{"formula": "CoNiInSb", "sg": "Pmma, no. 51", "case": "neutral Co on the In site (CoIn), 32-atom cell, from the pure elements", "xc": "GGA-PBEsol", "defect formation energy [eV]": 1.70}
{"formula": "MoAl5", "sg": "P6_322, no. 182", "case": "Mn dopant on a Mo site (MnMo), 12.5% Mn", "xc": "r2SCAN+rVV10", "D(E) averaged from about 0.4 eV below to about 0.4 eV above E_F [states/eV per atom]": 0.208}
{"formula": "TiMoCoAl", "sg": "F-43m, no. 216", "case": "Fe dopant on a Mo site (FeMo), 1 in 8", "xc": "GGA-PBEsol", "D(E) averaged from about 0.4 eV below to about 0.4 eV above E_F [states/eV per atom]": 1.192, "spin polarisation near the Fermi level [%]": -2.10, "total spin moment m_s of the cell [Bohr magnetons]": 20.89, "largest local spin magnetic moment μ_spin [Bohr magnetons]": 2.114}
{"formula": "RuAl2(0 0 1)", "sg": "I4/mmm, no. 139", "case": "12.6 Å film", "xc": "AM05", "workfunction [eV]": 2.74}
{"formula": "Co2Ni3Al2(1 0 0)", "sg": "C2/m, no. 12", "case": "3.7 Å film", "xc": "HSE06", "calculated E_gap [eV]": 0.00}
{"formula": "Y4N2S2Se", "sg": "C2/m, no. 12", "xc": "r²SCAN", "cell volume per atom [Å3/atom]": 21.9}
{"formula": "Cu3Mo2O9", "sg": "P-1, no. 2", "measured": "Cu3Mo2O9 (monoclinic P2_1/m, P21/m): ordered moment = 0.57 μB (for Cu, 1.6 K, neutron powder diffraction)", "xc": "r2SCAN+rVV10", "largest local spin magnetic moment μ_spin [Bohr magnetons]": 0.686}
{"formula": "Ag4Te11SI4", "sg": "P1", "case": "far pair", "xc": "HSE06", "unit-cell parameter a [angstrom]": 10.38, "lattice parameter b [angstrom]": 10.14, "unit-cell parameter c [angstrom]": 16.22, "shortest S···S pair distance d_min [angstrom]": 5.187}
{"formula": "Mg3Au4Zn(1 1 0)", "sg": "P4/mmm, no. 123", "case": "4.6 Å film", "xc": "rev-vdW-DF2", "D(E) averaged from about 0.2 eV below to about 0.2 eV above E_F [states/eV per atom]": 0.374}
{"formula": "Pt2BiSb", "sg": "P-6m2, no. 187", "case": "neutral interstitial O atom (O_i), 32-atom cell", "xc": "vdW-DF-C09", "D(E) averaged from about 0.4 eV below to about 0.4 eV above E_F [states/eV per atom]": 0.491}
{"formula": "MoSn2", "sg": "I4/mcm", "case": "neutral Mo-on-Sn antisite, 24-atom cell, Mo-rich", "xc": "SevenNet-0 (machine-learned potential)", "defect formation energy [eV]": 0.73}
{"formula": "Rb2TiBr4I2", "sg": "C2/m, no. 12", "xc": "GGA-PBEsol", "E_f [eV atom⁻¹]": -1.53}